{"formula": "LaCuSn", "sg": "P63/mmc", "xc": "r²SCAN", "lattice parameter a [angstrom]": 4.557, "c-axis lattice parameter [angstrom]": 8.405, "lab value": "a = 4.583, c = 8.173 Å (powder and single-crystal XRD)"}
{"formula": "wurtzite-type AlN with boron substituted on 16.7% of the cation sites", "case": "stress-free, one quasi-random Al40B8N48 cell", "xc": "DFT-LDA", "remark": "not checked against measurements", "lattice parameter a [angstrom]": 3.002, "c-axis lattice parameter [angstrom]": 4.812}
{"formula": "CrB-type ZrNi", "case": "axes a < c < b", "xc": "r²SCAN", "remark": "the lattice has imaginary phonons at 295 K in one or more functionals", "lattice parameter a [angstrom]": 3.267, "lattice constant b [angstrom]": 10.022, "c-axis lattice parameter [angstrom]": 4.042, "lab value": "a = 3.262, b = 9.972, c = 4.103 Å (orthorhombic Cmcm, 300 K, powder XRD, on the paper's own axes)"}
{"formula": "polar o-HfO₂ with 3.12% of the cations replaced by Mg and 1.56% of the O sites left vacant as compensation", "case": "(001) film at 0% biaxial strain, one quasi-random Hf31MgO63 cell", "xc": "GGA-PBEsol", "remark": "not checked against measurements", "lattice parameter a [angstrom]": 5.221, "b [angstrom]": 5.015, "c-axis lattice parameter [angstrom]": 5.053}
{"formula": "coherent, periodic (110) multilayer of perovskite-phase SrTiO₃ and BaZrO₃", "case": "3 and 1 cation planes in turn, stress-free, space group Pmc21, pseudocubic axes a ≤ b", "xc": "r²SCAN+rVV10", "remark": "not checked against measurements", "lattice parameter a [angstrom]": 3.961, "lattice constant b [angstrom]": 3.961, "c-axis lattice constant [angstrom]": 4.039, "formula-unit volume [Å^3]": 63.37, "average inter-octahedral bond angle at the shared anions [degrees]": 171.1, "largest absolute difference between a cell angle and 90° [degrees]": 0.1}
{"formula": "coherent, periodic (110) multilayer of perovskite-phase SrTiO₃ and SrZrO₃", "case": "1 and 1 cation planes in turn, stress-free, space group P21, pseudocubic axes a ≤ b", "xc": "GGA-PBEsol", "remark": "not checked against measurements", "lattice parameter a [angstrom]": 3.978, "lattice constant b [angstrom]": 3.982, "c-axis lattice constant [angstrom]": 4.064, "formula-unit volume [Å^3]": 64.37, "average inter-octahedral bond angle at the shared anions [degrees]": 160.6, "largest absolute difference between a cell angle and 90° [degrees]": 0.1}
{"formula": "Mg-Ta co-doped h-BN-like AlN (25% Mg, 12.5% Ta of cation sites), constrained to be planar", "case": "clamped to the wurtzite phase's (0001) plane at +1% biaxial strain, one quasi-random Al30Mg12Ta6N48 cell", "xc": "r²SCAN", "remark": "not checked against measurements", "lattice parameter a [angstrom]": 3.254, "c-axis lattice parameter [angstrom]": 4.430}
{"formula": "Ca₅Ag₃", "sg": "I4/mcm, #140", "xc": "r²SCAN", "lattice parameter a [angstrom]": 7.954, "c-axis lattice parameter [angstrom]": 14.950, "lab value": "a = 8.039, c = 15.011 Å (tetragonal)"}
{"formula": "perovskite SrTiO3 with 1 Cd for Sr in 4 formula units", "case": "stress-free, space group Cm, pseudocubic axes a ≤ b ≤ c", "xc": "r²SCAN+rVV10", "remark": "not checked against measurements", "lattice parameter a [angstrom]": 3.856, "lattice constant b [angstrom]": 3.868, "c-axis lattice constant [angstrom]": 3.891, "formula-unit volume [Å^3]": 58.04, "average inter-octahedral bond angle at the shared anions [degrees]": 162.0}
{"formula": "Ti-site-substituted SrTiO₃ in the perovskite structure (1 Zr per 4 f.u.)", "case": "(001) film clamped to the lattice of SrMoO3, space group P1, pseudocubic axes a ≤ b", "xc": "GGA-PBEsol", "remark": "not checked against measurements; for one orientation of the dopants", "lattice parameter a [angstrom]": 3.951, "lattice constant b [angstrom]": 3.951, "c-axis lattice constant [angstrom]": 3.964, "formula-unit volume [Å^3]": 61.88, "average inter-octahedral bond angle at the shared anions [degrees]": 165.2, "largest absolute difference between a cell angle and 90° [degrees]": 0.1}
{"formula": "wz-AlN:Zn,Zr with 16.7% Zn and 16.7% Zr as percentages of all cation sites", "case": "(0001) film at -2% biaxial strain, one quasi-random Al32Zn8Zr8N48 cell", "xc": "r²SCAN", "remark": "not checked against measurements", "lattice parameter a [angstrom]": 3.161, "c-axis lattice parameter [angstrom]": 5.159}
{"formula": "fluorite-type PtSn2", "sg": "Fm-3m", "xc": "RPBE", "lattice parameter a [angstrom]": 6.604, "lab value": "a = 6.42 Å (cF12)"}
{"formula": "(La, Al) co-substituted perovskite SrTiO₃ (1 La on Sr sites and 1 Al on Ti sites per 4 formula units)", "case": "lowest arrangement found, (110) film at -2% biaxial strain, space group Pm, pseudocubic axes a ≤ b", "xc": "DFT-LDA", "remark": "not checked against measurements; for one orientation of the dopants", "lattice parameter a [angstrom]": 3.821, "lattice constant b [angstrom]": 3.821, "c-axis lattice constant [angstrom]": 3.749, "formula-unit volume [Å^3]": 54.68, "average inter-octahedral bond angle at the shared anions [degrees]": 167.6, "largest absolute difference between a cell angle and 90° [degrees]": 2.1}
{"formula": "wurtzite AlN with O on 6.25% of the anion sites and compensating vacancies on 2.08% of the cation sites", "case": "(0001) film at +3% biaxial strain, Al47N45O3 cell", "xc": "DFT-LDA", "remark": "not checked against measurements", "lattice parameter a [angstrom]": 3.182, "c-axis lattice parameter [angstrom]": 4.828}
{"formula": "polar o-HfO₂ with 18.8% of the cations replaced by Lu and 4.69% of the O sites left vacant as compensation", "case": "stress-free, one quasi-random Hf26Lu6O61 cell", "xc": "GGA-PBEsol", "remark": "not checked against measurements; the polar phase is strongly distorted; a more distorted form of the stress-free polar phase is lower", "lattice parameter a [angstrom]": 5.191, "b [angstrom]": 5.066, "c-axis lattice parameter [angstrom]": 5.112}
{"formula": "zinc-blende-type GaN alloyed with Mg and Zr at cation fractions of 16.7% and 16.7%, respectively", "case": "stress-free, one quasi-random Ga32Mg8Zr8N48 cell", "xc": "GGA-PBEsol", "remark": "not checked against measurements", "lattice parameter a [angstrom]": 4.611}
{"formula": "rock salt Al0.67Sc0.33N with Gd on 2.08% of the cation sites", "case": "stress-free, one quasi-random Al31Sc16GdN48 cell", "xc": "DFT-LDA", "remark": "not checked against measurements", "lattice parameter a [angstrom]": 4.202}
{"formula": "C-substituted rutile TiO₂ (1 C_Ti per 8-f.u. cell)", "case": "stress-free, space group Cm, the ideal rutile cell's axes a ≤ b", "xc": "GGA-PBEsol", "remark": "not checked against measurements", "lattice parameter a [angstrom]": 4.623, "lattice constant b [angstrom]": 4.688, "c-axis lattice constant [angstrom]": 2.917, "formula-unit volume [Å^3]": 31.60, "largest absolute difference between a cell angle and 90° [degrees]": 1.4}
{"formula": "wz-AlN:Li,Hf with 12.5% Li and 25% Hf as percentages of all cation sites", "case": "stress-free, one quasi-random Al30Hf12Li6N48 cell", "xc": "HSE", "remark": "not checked against measurements", "lattice parameter a [angstrom]": 3.299, "c-axis lattice parameter [angstrom]": 4.873}
{"formula": "zinc-blende Al₀.₆₇Sc₀.₃₃N co-doped with 8.33% Be on the cation sublattice and 8.33% O on the anion sublattice", "case": "stress-free, one quasi-random Al28Sc16Be4N44O4 cell", "xc": "r²SCAN", "remark": "not checked against measurements", "lattice parameter a [angstrom]": 4.514}
{"formula": "wurtzite BeO", "case": "stress-free", "xc": "HSE", "lattice parameter a [angstrom]": 2.684, "c-axis lattice parameter [angstrom]": 4.358}
{"formula": "AlN with 16.7% cation-site Y doping in the layered-hexagonal (h-BN-type) phase, layers held planar", "case": "clamped to the wurtzite phase's (0001) plane at +2% biaxial strain, one quasi-random Al40Y8N48 cell", "xc": "r²SCAN", "remark": "not checked against measurements", "lattice parameter a [angstrom]": 3.293, "c-axis lattice parameter [angstrom]": 4.554}
{"formula": "polar o-ZrO₂ with 3.12% of the cations replaced by Zn and 1.56% of the O sites left vacant as compensation", "case": "(001) film at -2% biaxial strain, one quasi-random Zr31ZnO63 cell", "xc": "r²SCAN+rVV10", "remark": "not checked against measurements", "lattice parameter a [angstrom]": 5.158, "b [angstrom]": 4.957, "c-axis lattice parameter [angstrom]": 5.163}
{"formula": "zinc-blende-type GaN alloyed with Ca and Ge at cation fractions of 8.33% and 8.33%, respectively", "case": "stress-free, one quasi-random Ga40Ca4Ge4N48 cell", "xc": "GGA-PBEsol", "remark": "not checked against measurements", "lattice parameter a [angstrom]": 4.551}
{"formula": "ScCo2Si2", "sg": "I4/mmm", "xc": "r²SCAN", "lattice parameter a [angstrom]": 3.7463, "c-axis lattice parameter [angstrom]": 9.5402}
{"formula": "Cu (copper)", "sg": "Fm-3m, #225", "case": "under a constant hydrostatic pressure of 8 GPa", "xc": "r²SCAN", "lattice parameter a [angstrom]": 3.521, "lab value": "Cu (fcc, Fm-3m) at ambient pressure: a = 3.61 Å (298 K)"}
{"formula": "Zr₅NiSb₃", "sg": "P6₃/mcm, #193", "xc": "r²SCAN", "lattice parameter a [angstrom]": 8.611, "c-axis lattice parameter [angstrom]": 5.793, "lab value": "a = 8.53, c = 5.773 Å (Hf5Sn3Cu type)"}
{"formula": "wurtzite GaN with Mg on 8.33% of the cation sites and Ta on 4.17% of the cation sites", "case": "stress-free, one quasi-random Ga42Mg4Ta2N48 cell", "xc": "HSE", "remark": "not checked against measurements", "lattice parameter a [angstrom]": 3.211, "c-axis lattice parameter [angstrom]": 5.195}
{"formula": "D022 HfGa₃", "xc": "r²SCAN", "lattice parameter a [angstrom]": 3.858, "c-axis lattice parameter [angstrom]": 9.023, "lab value": "a = 3.88 Å (TiAl3 type (DO22))"}
{"formula": "beta-brass (CuZn)", "sg": "Pm-3m, #221", "xc": "r²SCAN", "lattice parameter a [angstrom]": 2.918, "lab value": "a = 2.945 Å (CsCl type)"}
{"formula": "GaN with 8.33% cation-site Gd doping in the layered-hexagonal (h-BN-type) phase, layers held planar", "case": "stress-free, one quasi-random Ga44Gd4N48 cell", "xc": "GGA-PBEsol", "remark": "not checked against measurements", "lattice parameter a [angstrom]": 3.374, "c-axis lattice parameter [angstrom]": 4.727}
{"formula": "Hf-doped rocksalt Al₀.₇₅Sc₀.₂₅N with Hf on 6.25% of cation sites and charge-compensating cation vacancies on 2.08%", "case": "stress-free, one quasi-random Al32Sc12Hf3N48 cell", "xc": "r²SCAN+rVV10", "remark": "not checked against measurements", "lattice parameter a [angstrom]": 4.213}